GGA-PBEsol run on tetragonal MgRuSn₄ (space group I4/mcm) (remark: doubtful) finished: DOS within ~0.4 eV of EF = 0.214 states/eV per atom
GGA-PBE run on tetragonal ZrTiN₂ (space group P4/mmm) finished: DOS within ~0.2 eV of EF = 0.426 states/eV per atom, Fermi-surface average of vF = 7.173 10⁵ m/s
GGA-PBEsol run on trigonal Zn₅CdSe₃Te₃ (space group P31m) finished: CBM effective mass = 0.08 m_e
r²SCAN run on monoclinic HgMg₄ZnS₄Se₂ (space group Cm), substitutional I impurity at the S site (site 1 of 4), 1/8 substitution finished: cell length a = 21.37 angstrom, b lattice parameter = 4.151 angstrom, unit-cell edge length c = 6.729 angstrom, mean distance between the dopant and its 4 nearest neighbours = 2.907 angstrom, ΔV_atom/V_atom = 4.575 %
HSE run on CaMg2Sb2 (space group P-3m1), (10-11) surface, 10.6 Å film finished: calculated bandgap energy = 1.62 eV
PET-OMAD-S+D3(BJ) (machine-learned potential) run on rhombohedral InGaS₂ (space group R3m) finished: bulk modulus K = 39 GPa
PBE+D3(BJ) run on monoclinic AlB₃N₂P₂ (space group Cm) finished: mean spacing of neighbouring layers = 6.053 angstrom
r²SCAN+D3(BJ)-ATM run on hafnon (hafnium orthosilicate), (110)-oriented surface, 4.7 Å thick finished: surface formation energy = 1.64 J/m²
HSE06@PBE run on tetragonal CsLiTeO₄ (space group I4̄), (100)-oriented surface, 15.1 Å thick finished: calculated bandgap energy = 4.41 eV
WC run on trigonal GaAl₅N₆ (space group P31m) finished: calculated max. energy gap near EF = 3.583 eV, calculated occupied-unoccupied gap = 3.583 eV
GGA-PBE run on spinel cadmium orthostannate, neutral Sn vacancy defect, 28 atoms per supercell finished: total spin magnetic moment of the cell = 4 Bohr magnetons, largest local magnetic moment (spin contribution) = 0.795 Bohr magnetons
GGA-PBEsol run on stishovite (silicon dioxide), (101)-oriented surface, 11.3 Å thick finished: calculated direct gap Eg,dir = 3.830 eV [measured: bulk SiO2 (P42/mnm): optical gap 8.75 eV (single crystal, 290 K, optical absorption threshold)]
r²SCAN run on tetragonal ZrTaC₂ (space group P4/mmm), (110)-oriented surface, 6.8 Å thick finished: DOS within ~0.2 eV of EF = 0.264 states/eV per atom
PET-OMat-S (machine-learned potential) run on trigonal Cs₃As₂I₉ (space group P3̄m1) finished: bulk modulus K = 6 GPa
r²SCAN run on tetragonal Mg₂SnPBr₃ (space group P4/mmm) finished: cell length a = 5.619 angstrom, unit-cell edge length c = 5.681 angstrom, ρ_calc = 4.056 g/cm^3, mean nearest-neighbor separation = 2.809 angstrom, mean Mg–neighbor distance (6 nearest neighbors) = 2.820 angstrom
r²SCAN run on Sn9Si7 (space group Cm) finished: cell length a = 8.604 angstrom, b lattice parameter = 8.583 angstrom, unit-cell edge length c = 12.15 angstrom, angle between the a and c axes of the conventional cell = 90.19 deg